At the HSE06@PBE level, SnZnO2 in P4mm, No. 99 shows a theoretical E_g of 2.2 eV.
Measurements on unstrained RuAs2 (Pnnm) find a volume of 16.61 Å³/atom (diffraction). According to DFT (PBEsol), anduoite (ruthenium diarsenide) (+0.75% [010] uniaxial strain) has a V/N of 17 A^3/atom.
As measured, SrTiO3 (Pm-3m) has a band gap of 3.2 eV (powder, photoelectrochemical photocurrent spectrum). According to DFT (PBE), strontium titanate in R3m, No. 160 has a theoretical E_g of 2.1 eV.
At the RPBE level, RhPtAl2 in P4/mmm, No. 123 shows a mean density of states in a window of roughly ±0.2 eV centred on E_F of 0.391 states/eV per atom and a mean carrier speed at the Fermi energy of 5.928 10⁵ m/s.
At the MACE-MPA-0 (machine-learned potential) level, LaScAl2O6 in R32, No. 155 (remark: without LO-TO splitting) shows a highest phonon wavenumber at q = 0 (without LO–TO splitting) of 737 1/cm.
According to optB88-vdW, MnRhB2P2 in Pm, No. 6 has a mean density of states in a window of roughly ±0.2 eV centred on E_F of 0.384 states/eV per atom, a spin polarization near E_F of 15.49 % and a largest on-site spin moment of 1.621 Bohr magnetons.
In experiments on unstrained Si3N4 (P63/m), the volume is 10.42 Å³/atom (diffraction). At the SevenNet-0 (machine-learned potential) level, willemite-II silicon nitride (biaxially strained by -1.5% in the (111) plane) shows a V/N of 10 A^3/atom.
At the PET-OMAD-S+D3(BJ) (machine-learned potential) level, BaPbZr2O6 in Amm2 (-3% biaxial strain in the (100) plane, other dimensions held) shows a strain energy per atom of 32.72 meV atom⁻¹ and an average in-plane stress (σ_xx + σ_yy)/2 (tensile > 0) of -13.35 GPa.